DFT results

We ran r2SCAN meta-GGA on Al [R-3m, #166] and found that its θ<sub>D</sub>^el is 466.2 K. In the lab, Al (Fm-3m) shows a Debye temperature of 385 K (calorimetric).
We ran DFT (PBEsol) on Lu1 Se4 Ta1 [P2/c, #13] (+5.4% shear strain between [001] and [010]) and found that its effective mass of electrons is 1.32 m₀.
When Ni1 P3 Si2 [Cc, #9] is calculated with MACE-MPA-0 (machine-learned potential), the ΔE<sub>f</sub> is -0.29 eV/atom.
When K1 Se3 Sr1 Y1 [Cmcm, #63] is calculated with HSE06 hybrid DFT (remark: doubtful: the cell's symmetry or starting geometry may have kept it from a lower structure), the computed E<sub>g</sub>^dir is 2.804 eV.
When BaSrRhH5 [Imm2] (-1.2% uniaxial strain along [100]) is calculated with SevenNet-l3i5 (machine-learned potential), the mean atomic volume is 15.1 Å3/atom.
When rock salt InTe (+1% uniaxial strain along [110]) is calculated with DFT-LDA, the mean atomic volume is 28.2 Å3/atom. As measured, unstrained InTe (Fm-3m) has a volume of 29.22 Å³/atom (diffraction).
When Nb3 O6 Sn1 [P6<sub>3</sub>22, #182] is calculated with MACE-MPA-0 (machine-learned potential), the bulk modulus K is 146 GPa.
We ran r2SCAN meta-GGA on Al1 As1 In3 N3 [Pm, #6] (+1.2% biaxial strain in the (100) plane) and found that its maximum first-shell As–neighbour separation r<sub>max</sub> is 2.591 Å and its out-of-plane strain normal to (100) is -0.762 %.